Computed values

Q: What does r2SCAN meta-GGA give for Sc3TaFe8 (P3m1)?
A: The mean atoms-in-molecules (AIM) basin volume for Sc is 10.8 Å^3, the mean atoms-in-molecules (AIM) basin volume for Ta is 17.6 Å^3 and the mean atoms-in-molecules (AIM) basin volume for Fe is 15.2 Å^3.

Task: estimate the r2SCAN+U result for Sr2MnIrO6 (I4/m).
Answer: B/G ratio 2.28, P-wave velocity VP 5.80 km/s, sound velocity vT (shear mode) 3.05 km/s, average elastic wave velocity vm 3.41 km/s, Debye temperature θD 442 K and minimum lattice thermal conductivity 1.3 W m⁻¹ K⁻¹

Task: estimate the r2SCAN shifted to the HSE06 gap result for Sr7Ir4O19 (P-1).
Answer: static index of refraction (electronic only) 2.62, ion-clamped dielectric constant 6.89, refractive index n (λ = 589 nm) 3.54, long-wavelength Δn 0.145, birefringence (λ = 589 nm) 0.984 and direct absorption onset at α = 1 μm⁻¹ 1.92 eV

Q: What does r2SCAN meta-GGA give for YSc2Mg8 (C2/m)?
A: The N(EF) is 0.67 per eV per atom.

Q: What does r2SCAN+U+rVV10 give for NaCdCrCl6 (P-31c)?
A: The average partial charge on sodium by Bader partitioning is 0.89 e, the average partial charge on cadmium by Bader partitioning is 1.23 e, the average partial charge on chromium by Bader partitioning is 1.68 e and the average partial charge on chlorine by Bader partitioning is -0.63 e.

Task: estimate the r2SCAN meta-GGA result for Ga4Al2Bi (C2/m).
Answer: intensity reflection coefficient at 450 nm 85 %, intensity reflection coefficient at 550 nm 85 %, intensity reflection coefficient at 633 nm 86 % and intensity reflection coefficient at 650 nm 86 %

Q: What does r2SCAN meta-GGA give for FeRu2Ir (Pnma)?
A: The N(EF) with SOC is 0.88 per eV per atom and the cohesive energy per atom with spin-orbit coupling (SOC) is 5.79 eV atom⁻¹.

Task: estimate the r2SCAN meta-GGA result for Mg4ZnSn (R-3m).
Answer: ε′(633 nm) 6.8 and absorptive part ε2 of the complex permittivity for 633 nm light 5.7

Q: What does r2SCAN meta-GGA give for Ba3RhCu (P2_1/m)?
A: The stiffness matrix element C44 is 11.6 GPa, the stiffness matrix element C55 is 7.7 GPa, the stiffness matrix element C66 is 5.5 GPa, the stiffness matrix element C15 is 5.5 GPa, the stiffness matrix element C25 is -2.4 GPa and the stiffness matrix element C35 is -2.6 GPa.

Q: What does r2SCAN meta-GGA give for SrMnPtO6 (P312)?
A: The bulk modulus K is 106 GPa.

Task: estimate the r2SCAN meta-GGA result for Y2RhSnSi (C2/m).
Answer: stiffness matrix element C46 -5.7 GPa

Task: estimate the r2SCAN meta-GGA result for TaV2 (P6_3/mmc).
Answer: mean atomic volume 14.9 Å³ per atom
Measurements on TaV2 (Fd-3m) find a volume of 15.29 Å³/atom (diffraction).

Task: estimate the r2SCAN meta-GGA result for Zr2Nb3Ru (P6_3/mmc).
Answer: σ_abs/V for a small spherical nanoparticle in water at λ = 400–700 nm 12 μm²/μm³ and σ_abs/V for a small spherical nanoparticle in water at λ = 700–1350 nm 3.1 μm²/μm³

Task: estimate the r2SCAN meta-GGA result for the 193Ir Mössbauer spectrum of Sc4CoIr2Zn (R-3m).
Answer: Ir Mössbauer shift δ (w.r.t. Ir metal) 2.03 mm/s

Task: estimate the r2SCAN meta-GGA result for La6Cu2Sn7 (C2/m).
Answer: B 61.2 GPa

Q: What does r2SCAN+rVV10 give for NH4Cl (P63mc)?
A: The splitting of the top two valence bands is 0.00 eV.